First-principles data

* MgCu2-type V2Zr: SCAN lattice constant a 7.395 Å [experiment: a = 7.45 Å (C15)]
* α-Sr3(PO4)2 (R-3m), on the r2SCAN structure: AFQMC, under hydrostatic pressure (remark: in a supercell of 13 atoms, carried to the infinite crystal by the RPA) bulk modulus B 99 GPa [experiment: bulk modulus 89.5 GPa (powder, room-temperature synchrotron XRD in multianvil press to 20 GPa)]
* B2 RuZr: revPBE+D3 lattice constant a 3.221 Å [experiment: a = 3.253 Å (diffraction)]
* tetragonal CuBaSeF (P4/nmm), r2SCAN-optimized structure: HSE06 with spin-orbit coupling calculated E_gap 2.47 eV [experiment: band gap 3.0 eV (optical measurement)]
* CsSmCdSe3 (Cmcm): r2SCANh lattice constant a 4.336 Å, unit-cell parameter b 16.102 Å, length of lattice vector c 11.308 Å [experiment: a = 4.3, b = 15.779, c = 11.201 Å (153 K, diffraction, on the paper's own axes)]
* Heusler GaVNi2: r2SCAN0 net spin moment 1.00 μ_B/atom
* Cr3Si-type AlNb3: PBEsol ΔH_f -0.18 eV atom⁻¹ [experiment: formation enthalpy -77 kJ/mol (powder, 298 K, Knudsen effusion vapour pressure)]
* A15 SnV3 (Pm-3n): HSEsol cell volume per atom 15.8 Å3/atom [experiment: volume 15.39 Å³/atom (diffraction)]
* orthorhombic Cu3YBa2O7 (Pmmm): PBEsol net spin moment 0.00 μ_B/atom
* eitelite Na2MgC2O6: r2SCAN+rVV10 calculated E_gap 5.27 eV
* zircon-type YAsO4 (I41/amd): PBE ΔH_f -2.38 eV atom⁻¹
* SrGa2S4 (Fddd): revTPSS cell volume per atom 23.6 Å3/atom
* monoclinic AuTeI (P21/c): PBE+D3 lattice constant a 7.025 Å, unit-cell parameter b 7.536 Å, length of lattice vector c 7.433 Å, lattice angle β 105.46 deg [experiment: a = 7.313, b = 7.624, c = 7.255 Å (crystal structure determination, on the paper's own axes)]
* ZnS2 (Pa-3): r2SCAN ΔH_f -0.51 eV atom⁻¹
* trigonal ZrLi2F6: revPBE (remark: without LO-TO splitting) highest optical phonon frequency at Γ 541 cm-1
* Th3P4-type La3Te4: rVV10 cell volume per atom 33.5 Å3/atom [experiment: volume 31.79 Å³/atom (diffraction)]
* Sc5Sn3 (P63/mcm): HSEsol lattice constant a 8.338 Å, length of lattice vector c 6.025 Å [experiment: a = 8.35, c = 6.055 Å (diffraction)]
* orthorhombic Ga2Ru (Fddd): RPBE cell volume per atom 14.8 Å3/atom
* orthorhombic SiSe2, using the r2SCAN-rVV10 relaxed structure: DD-RSH-CAM with spin-orbit coupling calculated minimum vertical gap between the valence and conduction bands 3.52 eV
* perovskite CoKF3: AM05 bulk modulus B 78 GPa [experiment: bulk modulus 75.19 GPa (perovskite, 298 K, isothermal, ultrasonic pulse)]
* perite (BiPbO2Cl): vdW-DF-cx lattice constant a 5.628 Å, unit-cell parameter b 12.253 Å, length of lattice vector c 5.585 Å [experiment: a = 5.627, b = 12.425, c = 5.575 Å (diffraction, on the paper's own axes)]
* grossular (Al2Ca3Si3O12), crystal structure from r2SCAN with D4 dispersion: r2SCAN high-frequency dielectric constant ε_∞ 3.05
* tetragonal Ni2LuB2C (I4/mmm): revPBE lattice constant a 3.490 Å, length of lattice vector c 10.621 Å [experiment: a = 3.472 Å (298 K)]
* CuAl2-type NiZr2: r2SCANh m_spin(Ni) 0.00 μB
* monoclinic Al13Fe4: BLYP ΔH_f -0.36 eV atom⁻¹
* Bi4Si3O12 (I-43d): PBE+D3 rigidity modulus μ of the isotropic aggregate 52.8 GPa, polycrystalline elastic modulus E 125 GPa, Poisson's ratio (polycrystalline average) 0.184, stiffness matrix element C11 143 GPa, stiffness matrix element C12 27.4 GPa, stiffness matrix element C13 27.4 GPa
* thiospinel V2CuS4: r2SCANh net spin moment 0.43 μ_B/atom
* Co3O4 (Fd-3m): r2SCAN+U (remark: the highest polar mode's) zone-center transverse-optic mode frequency ω_TO 673 cm-1
* cubic CoSe2: BEEF-vdW lattice constant a 5.924 Å [experiment: a = 5.857 Å (pyrite)]
* wurtzite MgTe: HSE06, corrected for spin-orbit coupling calculated minimum vertical gap between the valence and conduction bands 3.02 eV [experiment: band gap 3.49 eV (β, wurtzite, direct)]
* cubic K2S (Fm-3m), using the r2SCAN-rVV10 relaxed structure: PBE0 calculated E_gap 4.06 eV
* fluorite CdF2: OFR2 zone-center transverse-optic mode frequency ω_TO 222 cm-1 [experiment: zone-centre TO phonon 200 cm⁻¹ (fluorite, far-IR reflectance)]